compound; space group; system; functional; calculated band gap [eV]; experiment
HgAu2SnTe3S; Cm; -; HSE06; 0.48; -
ordered Hf₁.₅Zr₀.₅N; C2/m; -; HSE06; 0.00; -
Sr2Ti3Ta4O18; P21/c; start: r²SCAN; GW (G₀W₀@r2SCAN); 5.00; -
AgIn5Te8; P-42m; -; HSE06; 1.09; band gap = 1.11 eV (optical)
KMgSb; P4/nmm; -; r2SCAN+rVV10; 1.71; -
NaMo6Se8; P1; -; r2SCANh; 0.00; -
Ag₂BeSiS₄; I4̄; -; evGW0; 3.77; -
half-Heusler LiMgSb; -; -; HSE06 with spin-orbit coupling; 1.44; -
Zr₂CuSi₂; C2/m; -; r2SCAN+rVV10; 0.00; -
Zr₆C₅; C2/m; -; PBEsol; 0.00; -
Ga₂AlTe₃; C2/m; -; r2SCAN; 1.66; -
Sr₂PO₃N; Pnma; -; r2SCAN; 4.44; -
Ba₂Ca₂(PO₄)₂(SeO₃); P2₁/c; -; HSE06; 6.26; -
InS; I4/mmm; -; HSE06; 0.63; InS (orthorhombic, Pnnm): band gap = 1.9 eV
ZrCo7Pd24; Pm-3m; -; r2SCAN; 0.00; -
zinc hexafluorotitanate; R3̄; start: r²SCAN; GW (G₀W₀@r2SCAN); 8.43; -